First-principles data

Compound  Symmetry  Case  Functional  Remark  Result  expt.
TiC  -  (001)-oriented film, around 13 angstroms thick, outermost titanium swapped out for hafnium  DFT (r2SCAN)  -  density of states within about 0.2 eV of the Fermi level 0.151 states/eV per atom  -
(110) ordered W₀.₅Mo₀.₅N surface  Pmm2  5.0 Å slab  DFT (LDA)  -  density of states within about 0.2 eV of the Fermi level 0.556 states/eV per atom  -
HfZr₃CN₃  R3m  O_{N} center (site 2 of 3), 1 out of 12  DFT (r2SCAN)  -  density of states within about 0.4 eV of the Fermi level 0.261 states/eV per atom  -
ordered Rb₀.₅K₀.₅Ba₂.₅Sr₀.₅  Amm2  -  DFT (r2SCAN)  -  density of states within about 0.4 eV of the Fermi level 1.466 states/eV per atom; energy of mixing from RbKBa6 and RbKSr6 in the P-6m2 structure -0.649 meV/atom  -
(111) La₃Sn surface  Pm3̄m  5.8 Å slab  LDA (VWN)  doubtful: it includes the strain energy of another functional's geometry  surface energy 0.88 J/m²  -
(100) ordered PtGe₀.₅Si₀.₅ surface  Pmma  9.9 Å slab  DFT-PBE  -  density of states within about 0.2 eV of the Fermi level 0.184 states/eV per atom  -
Li₂AuP  P3̄m1  neutral V_{Au} center, biaxially strained by +1.2% in the (0001) plane (ordered-cell indices), supercell of 72 atoms, chemical potentials of the pure elements  TPSS  doubtful: it includes the strain energy of another functional's geometry  formation energy 0.20 eV  -
(101) SnSi₂ surface  I4₁/amd  film thickness: 8.0 Å, termination: H  DFT-PBE  -  electron affinity 3.71 eV  -
Ta2NbGe6  C222  -  AM05  -  density of states within about 0.2 eV of the Fermi level 0.389 states/eV per atom  -
orthorhombic tridymite (SiO₂)  C222₁  (110) slab, 4.4 Å slab  HSE06@PBE  -  calculated smallest direct gap 7.242 eV  bulk SiO2 (P42/mnm): optical gap = 8.75 eV (single crystal, 290 K, optical absorption threshold)
ordered Cs₀.₂₅K₀.₇₅  P4/mmm  -  DFT-PBEsol  -  formation energy 0.01 eV per atom  -
Sc2V  P-6m2  (11-20) surface, 7.0 Å film  DFT-PBE  -  density of states within about 0.2 eV of the Fermi level 1.165 states/eV per atom; spin polarisation near the Fermi level -23.99 %; largest spin moment on one atom 2.776 μB  -
AgO  I41/a  (001) surface, 11.5 Å film  DFT-PBE  -  calculated smallest direct gap 0.296 eV  -
CsCl-type LaHg  Pm-3m  (110) surface, 11.1 Å film  DFT-PBE  -  work function 2.97 eV  -
PtPdSi  I4̄m2  neutral V_{Pt} center, 24-site supercell  DFT-PBEsol  -  density of states within about 0.4 eV of the Fermi level 0.402 states/eV per atom  -
(110) NbN surface  I4₁md  17.5 Å slab  HSE06@PBE  -  calculated band gap 0.77 eV  bulk NbN (phase not stated): band gap = 0 eV (a metal, no gap)
WSSe  Cm  atomically thin sheet, 1-layer-thick film  PBE+D3(BJ)  -  electron affinity 3.62 eV  -
ordered Hf₀.₂₅Zr₀.₂₅Ti₀.₅Si  P1̄  In_{Si} center (next to 1 Hf, 2 Si, 4 Ti and 2 Zr), 1 out of 16  WC  doubtful: it includes the strain energy of another functional's geometry  substitution energy 2.05 eV  -
(110) MnP-type NiGe surface  -  8.7 Å slab  DFT-PBE  doubtful: it includes the strain energy of another functional's geometry  surface energy 1.56 J/m²  -
Mg₃As₂  Pn3̄m  -  rSCAN  -  hole mass (harmonic mean over directions) 0.560 m_e  -
(001) rock salt CsCl surface  Fm3̄m  6.9 Å slab  DFT-PBEsol  -  mean distance to the nearest neighbour 3.369 Å; distance between the film's outermost nuclei 3.413 Å; shortest distance between two atoms 3.369 Å  -
(112̄0) ScAgS₂ surface  R3m  3.7 Å slab  hybrid DFT (HSE06)  -  calculated band gap 3.06 eV  -
(112̄0) HfNbN₂ surface  P3̄m1  4.5 Å slab  DFT (r2SCAN)  -  work function 4.02 eV  -
(311) AuGe₂ surface  Fm3̄m  3.7 Å slab  PET-MAD-S 1.6 (machine-learned potential)  -  surface energy 0.73 J/m²  -
(112̄0) WC-type TaAs surface  -  11.8 Å slab  MS2  doubtful: it includes the strain energy of another functional's geometry  surface energy 2.32 J/m²  -
MgCu2-type ZrFe₂  -  neutral Zr_{Fe} center, 24-site supercell  DFT-PBE  -  density of states within about 0.4 eV of the Fermi level 0.998 states/eV per atom; spin polarisation near the Fermi level -12.60 %; net spin moment of the cell 19.26 μB; largest spin moment on one atom 1.638 μB  -
ordered Mg₁.₅CdZn₀.₅BeS₄  P2  -  PET-OMat-S (machine-learned potential)  -  shear modulus (Hill average) 26.34 GPa; Young's modulus (Hill average) 69.37 GPa; highest zone-centre vibration of the computed cell 500.2 cm⁻¹; energy of mixing from Mg3Cd2Zn3S8 and Mg3Cd2Be3S8 in the Cmm2 structure -7.610 meV/atom; Poisson's ratio (Hill average) 0.317; longitudinal speed of sound in a polycrystal 5.577 km/s  -
GaAlO₃  R3c  Pb_{Al} center, 1 out of 8  BLYP  -  calculated widest gap near the Fermi level 1.966 eV; calculated gap between filled and empty levels 0.000 eV  GaAlO3 (alloy, R-3c): band gap = 6.45 eV (film, XPS energy-loss onset)
MnP  -  (100) film, about 8 Å thick, with Te for the outermost P  DFT-PBE  -  net magnetic moment 1.15 μB per atom  -
Ca3BN3  P4/mmm  neutral Ca vacancy (6-fold site), 28-atom cell, from the pure elements  DFT (r2SCAN)  doubtful: it includes the strain energy of another functional's geometry  formation energy 5.35 eV  -
SnSi₄Ge₄C  Cm  -  DFT-PBE  -  mean distance from Ge to its 4 nearest neighbours 2.465 Å; mean distance from C to its 4 nearest neighbours 2.038 Å  -
FeRu  P4/mmm  (110) surface, 7.3 Å film  DFT-PBEsol  doubtful  surface energy 3.34 J/m²  -